DFT results

[r2SCAN+rVV10] changchengite (BiIrS): V/N = 20 Å3/atom
[DFT-r2SCAN] Lu7HfV8O24 [Pm]: V/N = 11 Å3/atom
[DFT-r2SCAN] Ta2CoNiGe2 [Pmn2_1]: V/N = 14 Å3/atom
[DFT-r2SCAN] MgZn5O6 [Cm]: theoretical density = 5.25 g/cm³, energy relative to competing phases = 27 meV/atom, atomization energy per atom = 4.01 eV atom⁻¹
[r2SCAN+rVV10] Pt5Te8 [P-3m1]: E_f = -0.3 eV atom⁻¹
[DFT-r2SCAN] AcVO4 [Cmce]: magnetic moment = 0.0 μ_B/atom
[DFT-r2SCAN] MnSi2 (001) surface [P4/mmm]: surface formation energy = 2.0 J/m^2
[DFT-r2SCAN] Hf2CuGe2PS [P4/nmm]: modulus of elasticity in shear = 88 GPa, Young's modulus E = 218 GPa
[r2SCAN+rVV10, against HSE06's band edges] CdGeI4 [P-3m1], H(i) defect: donor level below the CBM = 1.50 eV, acceptor ionisation energy (E_A − E_V) = 1.16 eV, energy separation between the deepest defect level and the nearest band edge = 1.16 eV, formation energy of H_i⁺ at the VBM = 0.73 eV
[DFT-r2SCAN] FeNiP6 (010) surface [Pna2_1], no spin: surface formation energy = 1.0 J/m^2
[derived from HSE06, and from the study of self-trapping (r2SCAN, with the carrier's self-interaction removed)] Rb2PdH4 [P4_2/mnm]: calculated band gap minus the self-trapped hole level depth = 2.13 eV
[DFT-r2SCAN] La6TaN8 [Fm-3m]: V/N = 18 Å3/atom
[HSEsol] SmZnAsO [R-3m] (remark: 4f levels left out): calculated smallest direct gap = 1.63 eV, calculated SOC-corrected band gap = 1.34 eV [measured: SmZnAsO (P4/nmm): band gap 1.9 eV (optical)]
[DFT-r2SCAN] Co32Si15B [Cm]: modulus of elasticity in shear = 113 GPa, Young's modulus E = 290 GPa
[DFT-r2SCAN] ordered Mg0.75Zn0.25O [Pmmm]: bulk modulus K = 173 GPa
[DFT-HSE06] Rb3Ga2AlTe6 [C2/c]: calculated smallest direct gap = 2.48 eV
[r2SCAN+rVV10] Ga2Te2Se [Cc]: theoretical density = 5.36 g/cm³, atomization energy per atom = 3.24 eV atom⁻¹
[r2SCAN+rVV10] ZnAlSbTe [Cc]: E_f = -0.3 eV atom⁻¹
[r2SCAN+U] La14Zn10O31 [Pm]: theoretical density = 6.70 g/cm³
[DFT-r2SCAN] V3WC4 [Pm-3m]: theoretical density = 8.55 g/cm³, energy relative to competing phases = 139 meV/atom, atomization energy per atom = 6.91 eV atom⁻¹, D(E_F) = 0.46 per eV per atom
[DFT-r2SCAN] KSr2Ti3ON5 [P4/nmm]: E_f = -1.8 eV atom⁻¹
[r2SCAN+rVV10] CuCo4Pd2Te12 [C2/m]: magnetic moment = 0.0 μ_B/atom
[DFT-r2SCAN] Pt2Ge [P6_3/mmc]: V/N = 17 Å3/atom
[DFT-r2SCAN] WAl2C3 (100) surface [Cmc2_1]: ionization potential = 5.3 eV
[r2SCAN+rVV10] Tl6SiCS7 (0001) surface [R3] (remark: may be polar): surface formation energy = 0.3 J/m^2
[DFT-r2SCAN] Nd2PdO4 [Cmce] (remark: 4f moments left out): magnetic moment = 0.0 μ_B/atom
[r2SCAN, initial state alone] HfAl4C4 [P-6m2], element: C: mean initial-state C 1s core-level binding energy = 282.71 eV, largest initial-state C 1s core-level shift between any two sites = 2.94 eV
[DFT-HSE06] SrTeO4 [Pbcn]: calculated smallest direct gap = 4.43 eV
[DFT-r2SCAN] CaAl2O4-II: modulus of elasticity in shear = 49 GPa, Young's modulus E = 124 GPa
[DFT-r2SCAN] Mn5Co2Rh2Au4Si [Cmmm]: theoretical density = 11.63 g/cm³, atomization energy per atom = 4.25 eV atom⁻¹, D(E_F) = 0.249 per eV per atom
[DFT-HSE06] Na8GdGa6Ge5O24(CH4)(BH4) [P2]: calculated band gap = 4.9 eV
[r2SCAN+rVV10] Y4BiS2 [Cmcm]: modulus of elasticity in shear = 40 GPa, Young's modulus E = 103 GPa